When Ti3Si3Mo2Ru4 (I4/mmm) is calculated with MS0, the calculated band gap is 0.00 eV.
When Zr3AgZn2 (P4/mmm) is calculated with HSE, the calculated band gap is 0.00 eV.
When Ta3Ru4Cu (Pmmm) (under uniaxial strain of +4.5% in the [001] direction, other dimensions fixed) is calculated with HISS+SOC, the calculated band gap is 0.00 eV.
When unstrained LiInTe2 (tetragonal, I-42d) is measured, the band gap is 1.5 eV (direct). When LiInTe2 (P-3m1) (+1.5% uniaxial strain along [11-20]) is calculated with SOGGA11-X, the calculated band gap is 2.22 eV.
We ran HSE06+D3(BJ) on CH2N4 (P1) (at a pressure of 6 GPa) and found that its calculated band gap is 6.27 eV.
When TiAg3 (P63/mmc) (-1% (0001) biaxial strain) is calculated with optB88-vdW, the calculated band gap is 0.00 eV.
When BaSr2Ga4O9 (R32) (lattice parameters set to BaSr2In4O9 values) is calculated with r²SCAN (remark: doubtful), the calculated band gap is 1.11 eV.
We ran HSE on La2W4SiGe3C2 (I4mm) and found that its calculated band gap is 0.00 eV.
Experiment gives BS (rhombohedral layered r-BS, R-3m) a band gap of 3.1 eV (powder, 300 K, UV-visible absorption spectroscopy). When BS (Fmm2) is calculated with rev-vdW-DF2, the calculated band gap is 1.96 eV.
When Mg4Nb2O9 (P63/m) is calculated with DSH, the calculated band gap is 7.07 eV.
When CdGaAlSTe3 (P1) is calculated with HSEsol, the calculated band gap is 2.32 eV.
When Ti2NbGeSi5 (C2) is calculated with HSE, the calculated band gap is 0.00 eV.